compound, space group, expt., functional, formation enthalpy [eV per atom]
CaTi2O4, Cmcm, -, DFT-r2SCAN, -3.2
FeSi-type RuGe, -, -, DFT-HSE06, -0.5
CdNa2Ge2Se6, Cc, -, HSE06+D3, -0.7
GaCuSeS, I2_12_12_1, -, DFT-r2SCAN, -0.6
Ga3Ta5, I4/mcm, "formation enthalpy = -226.4 kJ/mol (powder, direct synthesis calorimetry at 1373 K)", DFT-r2SCAN, -0.3
Sc2Ba2O5, C2/m, -, DFT-r2SCAN, -3.4
Hf5MnRu4, P4/mmm, -, DFT-r2SCAN, -0.7
NbTiC2, C2/m, -, DFT-r2SCAN, -0.8
AlNi4Sc3, R-3m, -, DFT-r2SCAN, -0.5
Sc3Sb2Se, P-3m1, -, r²SCAN+rVV10, -1.4
KCo(C2H8N2)(CO3)2·H2O, P2/c, -, r²SCAN+U+rVV10, -0.9
Pb5Zr4TiO15, Cm, -, r²SCAN+rVV10, -2.7